{"compound": "tantalum platinum silicide (TaPtSi)", "space_group": "P63mc, no. 186", "experiment": "TaPtSi (Pnma): Debye temperature 318 K (polycrystal, calorimetric, low-temperature specific heat)", "method": "PET-OMat-S (machine-learned potential)", "C44 [GPa]": 62.08, "Hill-averaged Poisson ratio": 0.367, "polycrystalline longitudinal sound velocity [km/s]": 4.365, "S-wave velocity of the polycrystalline material [km/s]": 2.003, "θ_D from elastic constants [K]": 267.6}
{"compound": "Li10N3Br", "space_group": "P-6m2", "system": "+1% biaxial strain in the (0001) plane", "method": "GGA-PBEsol", "remark": "without LO-TO splitting", "maximum zone-center phonon frequency (no LO-TO splitting) [cm-1]": 712}
{"compound": "Bi3SbSe2Te4", "space_group": "R3m, no. 160", "method": "evGW0@r2SCAN", "calculated electronic band gap [eV]": 0.80}
{"compound": "InGaSSe2", "space_group": "Cc, no. 9", "system": "ε_biax = -1% in the (010) plane", "method": "vdW-DF", "E(ε) − E(0) [meV atom⁻¹]": 1.063, "mean in-plane stress σ_∥ (positive = tensile) [GPa]": -0.581}
{"compound": "PbMg5Se6", "space_group": "C2/m", "method": "LDA", "formation energy [eV atom⁻¹]": -1.07}
{"compound": "intermetallic SrIn2", "space_group": "I41/amd, no. 141", "method": "BLYP", "volume per atom [Å^3/atom]": 35.3}
{"compound": "AgHg2BSe4", "space_group": "I-4, no. 82", "system": "ε_biax = -1.6% in the (001) plane", "method": "mBJ", "calculated electronic band gap [eV]": 0.69}
{"compound": "GaB2", "space_group": "P6/mmm", "method": "r2SCAN-L", "volume per atom [Å^3/atom]": 9.5}
{"compound": "Sr2SiAl7", "space_group": "P-4m2, no. 115", "method": "HSE12", "calculated electronic band gap [eV]": 0.00}
{"compound": "Cs3KAu2AsP", "space_group": "Pm", "system": "+2% biaxial strain in the (001) plane", "method": "GGA-PBEsol", "remark": "doubtful", "mean clamped-ion dielectric constant": 7.369, "orientationally averaged refractive index in the long-wavelength limit": 2.715}
{"compound": "RbCsMgBrCl3", "space_group": "I4mm", "method": "r²SCAN", "remark": "doubtful", "hole effective mass m_h* harmonically averaged over directions [m_0]": 3.051}
{"compound": "Pb2Cd3STe4", "space_group": "R3m, no. 160", "method": "HSE", "calculated direct band gap [eV]": 1.913}